Hf2Ge [I4/mcm], -0.8% biaxial strain in the (110) plane / HISS+SOC / calculated bandgap 0.00 eV; vs measured: unstrained Hf2Ge (I4/mcm): band gap = 0 eV (metallic, no gap)